EuGd4N5 (I4/mmm) / r²SCAN / total magnetic moment per atom: 3.40 Bohr magnetons per atom
SrCa2LaCo intermetallic (#123) / r²SCAN / total magnetic moment per atom: 0.12 Bohr magnetons per atom
Fe2La2O3S2 (#139) / r²SCAN / total magnetic moment per atom: 0.00 Bohr magnetons per atom
Ba6Mn5O16 (barium manganese oxide) (#64) / r2SCAN+U / total magnetic moment per atom: 0.00 Bohr magnetons per atom
AmCa2O6Sb (#7) / r²SCAN / total magnetic moment per atom: 0.60 Bohr magnetons per atom
Co2N (cobalt nitride) (#65) / r²SCAN / total magnetic moment per atom: 0.00 Bohr magnetons per atom
CeAg2Ge2 (cerium silver germanide) (#139) / r²SCAN / total magnetic moment per atom: 0.19 Bohr magnetons per atom; vs experiment: saturation moment per atom 0.32 μB (in a saturating field, along a, 2 K, SQUID magnetisation at 70 kOe along [100])
La8Au2C (lanthanum gold carbide) (#12) / r²SCAN / total magnetic moment per atom: 0.00 Bohr magnetons per atom
MnSnWO6 (manganese tin tungsten oxide) (#163) / r2SCAN+U / total magnetic moment per atom: 0.00 Bohr magnetons per atom
K2Fe(SeO4)2·2H2O (P-1) / r2SCAN+U / total magnetic moment per atom: 0.00 Bohr magnetons per atom
K3Sc2MoO6 (potassium scandium molybdenum oxide) (#12) / r2SCAN+U / total magnetic moment per atom: 0.00 Bohr magnetons per atom
Y4MnZn intermetallic (#2) / r²SCAN / total magnetic moment per atom: 0.00 Bohr magnetons per atom
RbSrVCl6 (P312) / r2SCAN+U+rVV10 / total magnetic moment per atom: 0.22 Bohr magnetons per atom
RbCr2Cl6 (rubidium chromium chloride) (#162) / r2SCAN+U+rVV10 / total magnetic moment per atom: 0.78 Bohr magnetons per atom
Ba5Ag3 intermetallic (#130) / r²SCAN / total magnetic moment per atom: 0.01 Bohr magnetons per atom
Mo3MnB3 (molybdenum manganese boride) (#63) / r²SCAN / total magnetic moment per atom: 0.28 Bohr magnetons per atom
YbF2 (ytterbium fluoride) (#136) / r²SCAN / total magnetic moment per atom: 0.02 Bohr magnetons per atom
Bi2MnGeS6 (R3) / r²SCAN / total magnetic moment per atom: 0.00 Bohr magnetons per atom
Rb2CdPu3O12 (rubidium cadmium plutonium oxide) (#1) / r²SCAN / total magnetic moment per atom: 0.11 Bohr magnetons per atom
Ag2Pu2O7 (silver plutonium oxide) (#12) / r2SCAN+U / total magnetic moment per atom: 0.00 Bohr magnetons per atom
EuRh2As2 (I4/mmm) / r²SCAN / total magnetic moment per atom: 0.00 Bohr magnetons per atom
Gd4Au2O9 (gadolinium gold oxide) (#60) / r²SCAN / total magnetic moment per atom: 0.00 Bohr magnetons per atom
CoMn2Te4 (cobalt manganese telluride) (#227) / r²SCAN / total magnetic moment per atom: 0.74 Bohr magnetons per atom
AgPdF5 (silver palladium fluoride) (#71) / r²SCAN / total magnetic moment per atom: 0.05 Bohr magnetons per atom